formula	symmetry	system	theory	remark	result	experiment
ordered AlP0.75As0.25	R-3m	-	MACE-MPA-0 (machine-learned potential)	-	shear modulus (Hill average) 45.84 GPa; Young's modulus (Hill average) 118.3 GPa; elastic constant C11 154.7 GPa; elastic constant C12 64.08 GPa; elastic constant C13 65.86 GPa; elastic constant C33 145.2 GPa	-
BrGaHg	P3m1	-	rev-vdW-DF2	-	volume 30.1 Å³/atom	-
Si5Tl6	R-3c	-	HLE17	-	density of states within about 0.4 eV of the Fermi level 0.318 states/eV per atom	-
Co2In3Zr3	P-62m	-	PBEsol+SOC	-	density of states within about 0.2 eV of the Fermi level 0.549 states/eV per atom	-
Br2Cl4InLiNa2	P1	uniaxially strained by -0.8% along [100]	r2SCAN	-	lattice constant a 6.660 Å; lattice constant b 6.732 Å; lattice constant c 7.688 Å; density 2.946 g/cm³; mean distance to the nearest neighbour 2.596 Å; shortest distance from Br to its first shell of neighbours 2.637 Å	-
stannite-type AZTS	-	-	BEEF-vdW	-	energy of formation -0.43 eV/atom	-
CaBi	P63/mmc	-0.8% biaxial strain in the (0001) plane	LDA	-	volume 32.0 Å³/atom	-
molybdenum monophosphide	P-6m2	-1% (11-20) biaxial strain	HSE06	without LO-TO splitting	top optical phonon 433 cm-1	unstrained MoP (P-6m2): highest zone-centre phonon = 409 cm⁻¹ (single crystal, Raman at room temperature)
AlGe2LaTi	I-4m2	-	PBEsol+DMFT	-	largest lasting moment of a d shell in the paramagnet 0.274 μB; largest instantaneous moment of a d shell 1.656 μB; mass enhancement of the quasiparticles 1.133	-
O6SeSr3	R-3	-	rev-vdW-DF2	doubtful: it includes the strain energy of another functional's geometry	energy of formation -2.30 eV/atom	-
rock-salt calcium monoselenide	Fm-3m	-	PBEsol	-	bulk modulus 52 GPa	bulk modulus = 52 GPa (298 K, isothermal)
Rb2PdC2	P-3m1	on the lattice of K2PdC2	GW (G0W0 from HSE06)	-	theoretical smallest direct gap 3.007 eV	unstrained Rb2PdC2 (P-3m1): smallest direct gap = 2.77 eV (powder, diffuse reflectance)